DFT results

wolframite nickel(II) tungstate, -1.5% [001] uniaxial strain by PBEsol+U => largest spin moment on one atom 1.790 μB [observed: NiWO4 (P2/c): ordered moment 2.25 μB (for Ni, by neutron diffraction, on a single crystal)]
Bi2FeO6Sc in R3, rhombohedral, lattice parameters set to Bi2FeAlO6 values by GGA-PBE (remark: doubtful) => largest spin moment on one atom 2.377 μB
CMn2O4 in Fddd, orthorhombic by PBE+U => largest spin moment on one atom 4.600 μB
MgNiO2 in C2/m, +1.5% biaxial strain in the (001) plane by WC+U => largest spin moment on one atom 1.801 μB